crystal, symmetry, case, method, remark, result, experiment
Ir, "R-3m, no. 166", -, DFT (PBEsol), -, ρ_ph(300 K) in the ab plane 8.153 μΩ-cm; phonon-limited electrical resistivity ρ_c at room temperature 10.25 μΩ-cm; λ_ep 0.512; electron mean free path at room temperature 5.826 nm, "Ir (Fm-3m): resistivity 5.29 μΩ cm (electrical conductivity), resistivity 5.3 μΩ cm (298 K, near room temperature), electron–phonon coupling constant 0.34 (by McMillan's formula, inverted McMillan formula from Tc and the Debye temperature)"
K3Na6As2P, "Immm, no. 71", +3% biaxial strain in the (010) plane, HSE03, -, lowest optical phonon frequency at Γ (imaginary shown as negative) 31.98 cm^-1, -
MgNbNi2, "P4/mmm, no. 123", -, r2SCAN meta-GGA, -, E_form -0.13 eV/atom, -
ordered In0.2Ga0.8Sb, "R3m, no. 160", -, r2SCAN meta-GGA, without LO-TO splitting, ω_max(Γ) 221 cm^-1, -